First-principles data

Zr-Cu compound Zr4Cu (I4/mmm, #139) / DFT-HSE06 / computed electronic band gap 0.00 eV
TiMoP (Pmmn) / HSE03 / density of states within about 0.2 eV of the Fermi energy 0.536 states/eV per atom
Ba2CuSeO6 (Fm-3m) / DFT-PBEsol / lowest ω_opt(Γ) (< 0 if imaginary) 73.28 cm^-1
rhombohedral potassium niobate / DFT (LDA) (remark: without LO-TO splitting) / highest Γ-point phonon frequency 565 cm^-1 [experimental value: highest zone-centre phonon 600 cm⁻¹ (A1(TO) frequency)]